DFT results

PBE+D3(BJ) gives substitutional Cl on the S site (site 3 of 3) in Mo2S3Se in Pmn2_1 (substituted fraction x = 1/12) an a-axis length of 3.184 angstrom, a b of 12.31 angstrom, a cell parameter along the c axis of 5.508 angstrom, a doped-site bond distance d_avg, averaged over the 3 nearest neighbours of 2.523 angstrom and a volumetric strain based on volume per atom of 0.284 %.

DFT-PBE predicts that ZrGeTe4 in Cmc2_1 has an a-axis length of 4.031 angstrom, a b of 17.17 angstrom, a cell parameter along the c axis of 11.13 angstrom, a crystallographic density Dx of 5.817 g/cm3, a mean NN distance of 2.763 angstrom and a minimum interatomic distance of 2.718 angstrom. Measurements on it find a = 3.979, b = 15.93, c = 10.996 Å (150 K, diffraction, on the paper's own axes).

DFT-PBEsol predicts that substitutional As on the Si site (next to 1 Ge and 3 Si) in Sn2Ge3Si3 in P3m1 (As doping level: 16.7%) has an a-axis length of 4.144 angstrom, a cell parameter along the c axis of 13.35 angstrom, a doped-site bond distance d_avg, averaged over the 4 nearest neighbours of 2.468 angstrom and a volumetric strain based on volume per atom of 1.450 %.

DFT-PBEsol predicts that substitutional Ge on the B site in Zn2BVAs4 in I-4 (substituted fraction x = 1/4) has an a-axis length of 5.412 angstrom, a cell parameter along the c axis of 10.94 angstrom, a doped-site bond distance d_avg, averaged over the 4 nearest neighbours of 2.436 angstrom and a volumetric strain based on volume per atom of 3.051 %.

DFT-PBEsol gives substitutional Al on the Fe site in ScTaFe2 in Fm-3m (substituted fraction x = 1/16) an a-axis length of 6.086 angstrom, a doped-site bond distance d_avg, averaged over the 8 nearest neighbours of 2.701 angstrom and a volumetric strain based on volume per atom of 1.508 %.

DFT-r2SCAN predicts that Al6PAs5 in Pm has an a-axis length of 6.912 angstrom, a b of 3.990 angstrom and a cell parameter along the c axis of 9.767 angstrom.

DFT-PBEsol gives NiCu5 in Cmmm an a-axis length of 3.561 angstrom, a b of 10.57 angstrom, a cell parameter along the c axis of 3.532 angstrom, a crystallographic density Dx of 9.404 g/cm3, a mean NN distance of 2.486 angstrom and a minimum interatomic distance of 2.485 angstrom.

DFT-PBEsol predicts that N substituting for O (site 6 of 9) in rhombohedral Ca3SiO5 in R3m (1 in 15) has an a-axis length of 7.088 angstrom, a cell parameter along the c axis of 25.28 angstrom, an average nearest-neighbor distance at the doped site of 1.737 angstrom and a volumetric strain based on volume per atom of 0.675 %.

DFT-PBE gives Ni2Ge in Pnma an a-axis length of 5.159 angstrom, a b of 3.839 angstrom, a cell parameter along the c axis of 7.274 angstrom, a crystallographic density Dx of 8.762 g/cm3, a mean NN distance of 2.393 angstrom and a minimum interatomic distance of 2.375 angstrom.

PBE+D3(BJ) predicts that TiF2Br2 in Cmmm has an a-axis length of 3.906 angstrom, a b of 16.15 angstrom, a cell parameter along the c axis of 3.902 angstrom, a crystallographic density Dx of 3.314 g/cm3, a mean NN distance of 2.132 angstrom and a mean shortest distance from Br to any other atom of 2.403 angstrom.

PBE+D3(BJ) predicts that substitutional Se on the Te site (site 1 of 5) in BiSb3STe5 in R3m (substituted fraction x = 1/20) has an a-axis length of 4.224 angstrom, a doped-site bond distance d_avg, averaged over the 3 nearest neighbours of 2.834 angstrom and a volumetric strain based on volume per atom of -0.713 %.

PBE+D3(BJ) gives Se in P3_121 an a-axis length of 4.068 angstrom and a cell parameter along the c axis of 5.129 angstrom. As measured, it has a = 4.366, c = 4.954 Å (γ, A8, 298 K).

DFT-PBEsol gives CdZn3O4 in Amm2 an a-axis length of 3.305 angstrom, a b of 7.863 angstrom and a cell parameter along the c axis of 8.285 angstrom.

DFT-PBE gives substitutional Ge on the B site in Sr2MgB2O6 in C2/m (Ge doping level: 25%) an a-axis length of 9.261 angstrom, a b of 5.345 angstrom, a cell parameter along the c axis of 6.320 angstrom, a doped-site bond distance d_avg, averaged over the 3 nearest neighbours of 1.771 angstrom and a volumetric strain based on volume per atom of 6.006 %.

DFT (LDA) gives KFe2As2 in I4/mmm an a-axis length of 3.677 angstrom and a cell parameter along the c axis of 13.41 angstrom. When it is measured, a = 3.841, c = 13.837 Å (ThCr2Si2-type tetragonal (122-type), powder).

DFT-PBE predicts that substitutional Ga on the Ge site in SiGeO4 in Cmmm (substituted fraction x = 1/4) has an a-axis length of 6.129 angstrom, a b of 6.256 angstrom, a cell parameter along the c axis of 2.809 angstrom, a doped-site bond distance d_avg, averaged over the 6 nearest neighbours of 1.956 angstrom and a volumetric strain based on volume per atom of 1.242 %.

DFT-PBE predicts that Sr2ScRuO6 in R-3 has an a-axis length of 5.708 angstrom, a cell parameter along the c axis of 13.83 angstrom, a crystallographic density Dx of 5.326 g/cm3, a mean NN distance of 2.101 angstrom and an average distance from Sr to its 12 nearest neighbors of 2.851 angstrom.

DFT-PBEsol gives RhCo in R-3m an a-axis length of 2.608 angstrom, a cell parameter along the c axis of 12.53 angstrom, a crystallographic density Dx of 10.93 g/cm3, a mean NN distance of 2.574 angstrom and a minimum interatomic distance of 2.574 angstrom.

DFT-r2SCAN predicts that BaCuO2 in Cmcm has an a-axis length of 3.958 angstrom, a b of 16.50 angstrom, a cell parameter along the c axis of 4.036 angstrom, a crystallographic density Dx of 5.868 g/cm3, a mean NN distance of 2.071 angstrom and a minimum interatomic distance of 1.872 angstrom.

DFT-PBEsol gives substitutional S on the N site (next to 3 Ge) in Ge3Si3N8 in P-6 (substituted fraction x = 1/16) an a-axis length of 7.985 angstrom, a cell parameter along the c axis of 3.026 angstrom, a doped-site bond distance d_avg, averaged over the 3 nearest neighbours of 2.253 angstrom and a volumetric strain based on volume per atom of 4.997 %.

r2SCAN+D3(BJ) gives Nb2S5 in Pmmn an a-axis length of 4.554 angstrom, a b of 14.50 angstrom, a cell parameter along the c axis of 5.868 angstrom, a crystallographic density Dx of 2.966 g/cm3, a mean NN distance of 2.256 angstrom and a mean spacing of neighbouring layers of 5.868 angstrom.

DFT-PBEsol gives substitutional Zr on the Lu site in half-Heusler LuNiSb (substituted fraction x = 1/8) an a-axis length of 6.168 angstrom, a doped-site bond distance d_avg, averaged over the 4 nearest neighbours of 2.600 angstrom and a volumetric strain based on volume per atom of -0.735 %.

DFT-PBE gives substitutional Ag on the Pd site in Pt3PdSi4 in Pm (substituted fraction x = 1/4) an a-axis length of 5.661 angstrom, a b of 3.618 angstrom, a cell parameter along the c axis of 6.029 angstrom, a doped-site bond distance d_avg, averaged over the 10 nearest neighbours of 2.735 angstrom and a volumetric strain based on volume per atom of 0.851 %.

DFT-PBE gives substitutional In on the Si site (next to 4 Ni) in CoNi2Si6 in P-3m1 (In doping level: 4.17%) an a-axis length of 3.842 angstrom, a cell parameter along the c axis of 9.421 angstrom, a doped-site bond distance d_avg, averaged over the 4 nearest neighbours of 2.489 angstrom and a volumetric strain based on volume per atom of 2.100 %.